Calculated properties

r²SCAN gives otavite (CdCO3) (-3.6% biaxial strain in the (10-10) plane) (remark: without LO-TO splitting) a top optical phonon of 1424 cm⁻¹. When unstrained CdCO3 (R-3c) is measured, the highest zone-centre phonon is 1393 cm⁻¹ (powder, Raman at ambient conditions).
TPSS predicts that BiInIr [F-43m, #216] has a density of states within about 0.2 eV of the Fermi level of 0.451 states/eV per atom and a mean Fermi velocity of 6.884 10⁵ m/s.
DFT-LDA predicts that a 2D form of PtZrS4 has an electron affinity of 5.44 eV.
GGA-PBE predicts that Sn4Se5S3 [Cm] (-0.5% uniaxial strain along [100]) has a calculated band gap of 0.42 eV.
GGA-PBEsol gives GaInNAs [P3m1, #156] (-1.2% uniaxial strain along [11-20]) a volume of 18.8 Å³ per atom.
MACE-MPA-0 (machine-learned potential) gives TiPbO3 [Amm2, #38] (+2% biaxial strain in the (001) plane, other dimensions held) an energy relative to the unstrained cell of 9.826 meV/atom and a mean in-plane stress, positive in tension of 5.704 GPa.
GGA-PBE predicts that ZrSi5N8 [I-4] has a mean electron mass of 1.03 electron masses.
PET-OMat-S (machine-learned potential) predicts that roquesite (InCuS2) (-1% biaxial strain in the (100) plane) has an energy relative to the unstrained cell of 0.956 meV/atom and a mean in-plane stress, positive in tension of -0.694 GPa.